Simulation summary

An isolated sheet of Bi₂Te₃ (Pnma) (1 layer) was studied in rVV10, where its E_f equals -0.05 eV/atom.
Ca substituting for Cu in stannite Cu2ZnGeS4 (I-42m) (1 in 10) was studied in r2SCAN+rVV10, where its calculated maximum gap around the Fermi energy equals 0.595 eV and its calculated energy separation between the highest filled and lowest empty states equals 0.000 eV. As measured, undoped Cu2ZnGeS4 (stannite, I-42m) has a band gap of 2.25 eV (300 K, direct).
The (10-10) surface of Hg2NbF6 (P-31m) (17.3 Å film) was studied in BEEF-vdW, where its density of electronic states g(E) within roughly 0.2 eV on either side of the Fermi level equals 0.116 states/eV per atom.
Within WC, the (100) surface of La3Cu (Pnma) (7.0 Å film) is found to have a work function of 2.10 eV.
Within HSE12s, an isolated sheet of Hf₅S₈Se₂ is found to have an electron affinity (EA) of 4.93 eV.
A neutral Bi vacancy in ScBi2S4Br (C2/m) (48-atom cell) was studied in r²SCAN, where its calculated maximum gap around the Fermi energy equals 1.194 eV and its calculated energy separation between the highest filled and lowest empty states equals 0.324 eV.
Within r²SCAN, Li₂BaCd₂Ge₂ (R3̄m) is found to have a cell parameter a of 4.597 Å and a cell parameter along the c axis of 26.25 Å. Experiment gives it a = 4.593, c = 26.119 Å (single crystal, 200 K, single-crystal X-ray diffraction).
Within HSE06, the (1 1 0) surface plane of FeCr₂Se₄ (C2/m) (6.8 Å film) (remark: doubtful: the run may have ended in a false, metastable or unconverged electronic or spin state) is found to have a net magnetization of 1.14 μB/atom.
Within HSE06, the (010) surface of Nb3Ru (Immm) (9.0 Å film) is found to have a density of electronic states g(E) within roughly 0.2 eV on either side of the Fermi level of 0.648 states/eV per atom.
An isolated sheet of Ni₃GaTe₂ (P6₃/mmc) (4 layers) was studied in rev-vdW-DF2, where its density of electronic states g(E) within roughly 0.2 eV on either side of the Fermi level equals 0.626 states/eV per atom.
P substituting for O (next to 1 Ge and 2 Zr) in Zr2TiGeO8 (Cmmm) (1 in 32) was studied in r2SCAN+D3(BJ), where its M_tot per cell equals 1 Bohr magnetons and its maximum site-projected spin moment equals 0.415 Bohr magnetons.
Within r²SCAN, the (1 0 0) surface plane of HfCo₂Al₅ (I4/mmm) (9.8 Å film) is found to have a work function of 4.51 eV.